DFT results

## trirutile-type magnesium ditantalate
SG4 results
calculated widest gap near the Fermi level: 2.917 eV
calculated gap between filled and empty levels: 2.917 eV
experiment: band gap 4.28 eV (absorption edge in optical transmission)

## HfZr₂Zn₃ (#123), (110)-oriented surface, 11.6 Å thick
DFT (PBEsol) results
density of states within about 0.2 eV of the Fermi level: 0.898 states/eV per atom

## Sr2MnFeO6 (P4/mmm)
OFR2 results
density of states within about 0.4 eV of the Fermi level: 0.219 states/eV per atom
spin polarisation near the Fermi level: 3.04 %
largest spin moment on one atom: 2.918 μB

## Mg₃AlCd₁₇Te₂₁ (#8)
HSE06 hybrid DFT results
calculated widest gap near the Fermi level: 1.231 eV
calculated gap between filled and empty levels: 0.000 eV

## MgTi₂Sn (#123)
WC results
density of states within about 0.4 eV of the Fermi level: 1.046 states/eV per atom

## Ti₆CuTe₂, slab cut parallel to the (10-10) plane, ca. 12 Å thick, in the ordered crystal's own setting, outermost Ti sites occupied by Hf
DFT-LDA results
density of states within about 0.2 eV of the Fermi level: 1.268 states/eV per atom
largest spin moment on one atom: 0.015 μB

## Ba₄BiSe₂ (#141), Biᵢ⁰ center, 28-site supercell, all Δμ = 0 relative to the elemental phases
r2SCAN meta-GGA results
defect formation energy: -1.70 eV

## MnPd3Al4 (P4/mmm), (110) surface, 6.3 Å film
DFT (PBEsol) results
surface energy: 1.55 J/m²